crystal; space group; case; functional; result; lab value
InFe2Si; P4/mmm; lattice parameters set to Fe2AlSi values; WC; "density of states within about 0.2 eV of the Fermi energy 0.826 states/eV per atom; average electron speed at the Fermi level 2.449 10⁵ m/s; spin polarisation of the electronic states near the Fermi level -39.53 %; largest local spin magnetic moment μ_spin 0.202 Bohr magnetons"; -
ReHf2S3Se3; Cm; -; vdW-DF-C09; density of states within about 0.2 eV of the Fermi energy 0.241 states/eV per atom; -
MnRu2PdCo2; P4mm; on the lattice of MnFe2PdCo2; hybrid DFT (HSE06); "density of states within about 0.2 eV of the Fermi energy 0.341 states/eV per atom; spin polarisation of the electronic states near the Fermi level -25.52 %; largest local spin magnetic moment μ_spin 3.833 Bohr magnetons"; -
CdTe (cadmium telluride); I4/mmm; -; SCAN+rVV10; "density of states within about 0.2 eV of the Fermi energy 0.270 states/eV per atom; average electron speed at the Fermi level 4.931 10⁵ m/s"; -
NiPt; Amm2; -; WC; "density of states within about 0.2 eV of the Fermi energy 1.686 states/eV per atom; spin polarisation of the electronic states near the Fermi level -67.27 %; largest local spin magnetic moment μ_spin 0.825 Bohr magnetons"; Ni0.5Pt0.5 (alloy, Fm-3m): ordered moment 0.28 μB (for Ni, magnetic diffuse neutron scattering)
tetrataenite (NiFe); -; +1.2% [001] uniaxial strain; WC; "density of states within about 0.2 eV of the Fermi energy 0.638 states/eV per atom; average electron speed at the Fermi level 4.484 10⁵ m/s; spin polarisation of the electronic states near the Fermi level -25.44 %; largest local spin magnetic moment μ_spin 2.538 Bohr magnetons"; unstrained Fe0.5Ni0.5 (alloy, Fm-3m): ordered moment 2.54 μB (single crystal, for Fe, 300 K, disordered, neutron scattering)
Zr; Fm-3m; -; rev-vdW-DF2; "density of states within about 0.2 eV of the Fermi energy 1.442 states/eV per atom; average electron speed at the Fermi level 5.129 10⁵ m/s; isotropic shear modulus μ (Hill approximation) 29.31 GPa; Hill Young's modulus EH 79.54 GPa; Poisson's ratio from the Hill-averaged bulk and shear moduli 0.357; longitudinal wave velocity of the polycrystalline aggregate 4.463 km s⁻¹"; "Zr (P63/mmc): shear modulus 36.3 GPa (sound velocities), Young's modulus 96.5 GPa (298 K), longitudinal speed of sound 4.65 km/s (polycrystal, 293 K); Zr (α, P63/mmc): Poisson's ratio 0.35"
Ir2TaMg; Fm-3m; -; DFT (r2SCAN); "density of states within about 0.2 eV of the Fermi energy 0.888 states/eV per atom; average electron speed at the Fermi level 3.290 10⁵ m/s"; -
Hf3S4SeTe; P3m1; +1.6% biaxial strain in the (0001) plane; HSE06+D3(BJ); density of states within about 0.2 eV of the Fermi energy 0.127 states/eV per atom; -
NiTi3Te6; R-3; -; DFT (r2SCAN); "density of states within about 0.2 eV of the Fermi energy 0.560 states/eV per atom; isotropic shear modulus μ (Hill approximation) 32.62 GPa; Hill Young's modulus EH 81.23 GPa; elastic tensor component C11 100.7 GPa; elastic tensor component C12 28.00 GPa; elastic tensor component C13 33.59 GPa"; -
MnTbSb2; P4/nmm; (001) in-plane biaxial strain of +2.4%; DFT (PBEsol); "density of states within about 0.2 eV of the Fermi energy 2.251 states/eV per atom; spin polarisation of the electronic states near the Fermi level -64.94 %; largest local spin magnetic moment μ_spin 5.794 Bohr magnetons; elastic strain energy 9.854 meV/atom; average in-plane stress (σxx + σyy)/2 (tensile > 0) 2.855 GPa"; -
Ta; Im-3m; -; WC; "density of states within about 0.2 eV of the Fermi energy 1.369 states/eV per atom; average electron speed at the Fermi level 5.890 10⁵ m/s"; -